| Formula | Symmetry | Functional | Remark | Result | measured |
|---|---|---|---|---|---|
| HfTa₂C₂ | R3̄m | phonons alone in r²SCAN, at 300 K | - | mean free path of conduction electrons at 300 K with the r2SCAN meta-GGA 16.7 nm | - |
| Mg₂GePBr₅ | P3m1 | HSE06 | - | calculated band gap 2.52 eV | - |
| PrCu2Si2 | I4/mmm | r2SCAN | - | bulk modulus 118 GPa | - |
| HoMg | Pm-3m | PBEsol, at 300 K with vibrations | - | finite-temperature volume V at 300 K (DFT-PBEsol, vibrations included) 26.19 Å³ per atom | volume 26.47 Å³/atom (diffraction) |
| LaAgCdAs₂ | P3m1 | r2SCAN | - | electronic part of the relative permittivity (εel) 14.76 | - |
| K2PuCl6 | C2/m | r²SCAN+rVV10 | the magnetic order is undecided | largest atom-resolved magnetic moment 3.85 Bohr magnetons; μ0M 0.18 T; ferromagnetic stabilization energy relative to the lowest competing magnetic order 0.0 meV per magnetic atom | - |
| K₂YInCl₆ | Fm3̄m | r²SCAN+rVV10 | - | formation energy from the elements -2.10 eV per atom | - |
| TiOsS | F4̄3m | r2SCAN | - | formation energy from the elements -0.34 eV per atom | - |
| InGa2AsTe3 | Cm | r2SCAN | - | mean atomic volume 30.7 Å³ per atom | - |
| N2BrCl | Pmma | r²SCAN+D4 | - | NQR transition frequency ν(⁷⁹Br) 483.06 MHz | - |
| NbSF3 | Imm2 | r²SCAN+D4 | - | formation energy from the elements -2.57 eV per atom | - |
| calcite-type aluminium orthoborate | - | r²SCAN, of the electrons alone, at long wavelengths | - | n 1.742; linear birefringence 0.073 | - |